Calculated properties

CdCu3S2Se2 (space group P3m1) by PET-OMAD-S (machine-learned potential) (remark: without LO-TO splitting) -> highest Γ-point phonon frequency 313 cm⁻¹
β-Zr2N2S, uniaxial [1-100] strain of -1.5% by LDA (remark: without LO-TO splitting) -> highest Γ-point phonon frequency 640 cm⁻¹
Ga2AlSbAs2 (space group P3m1) by PBEsol (remark: without LO-TO splitting) -> highest Γ-point phonon frequency 330 cm⁻¹
Sn2CS (space group P63/mmc) by PET-OMAD-S (machine-learned potential) (remark: without LO-TO splitting) -> highest Γ-point phonon frequency 289 cm⁻¹
AuAg2 (space group P-3m1) by LDA (remark: without LO-TO splitting) -> highest Γ-point phonon frequency 175 cm⁻¹
ZrRh (space group Pm-3m) by PET-OMat-S (machine-learned potential) (remark: without LO-TO splitting) -> highest Γ-point phonon frequency 158 cm⁻¹
ordered Ge0.125Si0.875 (space group Amm2) by GFN1-xTB (tight binding) (remark: without LO-TO splitting) -> highest Γ-point phonon frequency 443 cm⁻¹
2H-tungsten diselenide, uniaxial [1-100] strain of -0.8% by MACE-MPA-0+D3(BJ) (machine-learned potential) (remark: without LO-TO splitting) -> highest Γ-point phonon frequency 299 cm⁻¹; vs experimental value: unstrained WSe2 (P63/mmc): highest zone-centre phonon = 310 cm⁻¹ (resonant Raman scattering)
HfPtP2Cl2 (space group P2/m) by MACE-MPA-0 (machine-learned potential) (remark: without LO-TO splitting) -> highest Γ-point phonon frequency 329 cm⁻¹
gallium(III) nitride (GaN), shear strain of +4.5% between the [1-100] and [0001] directions by GFN1-xTB (tight binding) (remark: without LO-TO splitting) -> highest Γ-point phonon frequency 461 cm⁻¹; vs experimental value: unstrained GaN (P63mc): highest zone-centre phonon = 692 cm⁻¹ (300 K, inelastic x-ray scattering)
ordered CoPdGe0.5Si1.5 (space group Pm) by SevenNet-l3i5 (machine-learned potential) (remark: without LO-TO splitting) -> highest Γ-point phonon frequency 373 cm⁻¹
YScN2 (space group P4/mmm), uniaxial [110] strain of +1.6% by rSCAN (remark: without LO-TO splitting) -> highest Γ-point phonon frequency 535 cm⁻¹
ordered SrHf0.5Ti0.5O3 (space group I4/m) by SevenNet-0 (machine-learned potential) (remark: without LO-TO splitting) -> highest Γ-point phonon frequency 793 cm⁻¹
titanium(IV) sulfide (TiS2) (space group P-3m1) by GFN1-xTB (tight binding) (remark: doubtful: it relaxed to a cell whose proportions differ from the given one's by over 8%; without LO-TO splitting) -> highest Γ-point phonon frequency 312 cm⁻¹
SiGe (space group P3m1), +1.6% biaxial strain in the (0001) plane by Tersoff (force field) (remark: without LO-TO splitting) -> highest Γ-point phonon frequency 496 cm⁻¹; vs experimental value: Si0.5Ge0.5 (diamond-type random alloy, Fd-3m): highest zone-centre phonon = 490 cm⁻¹ (film, 300 K, Raman scattering)
NbWS4, 2D sheet, +1.6% in-plane biaxial strain by MACE-MPA-0 (machine-learned potential) (remark: without LO-TO splitting) -> highest Γ-point phonon frequency 377 cm⁻¹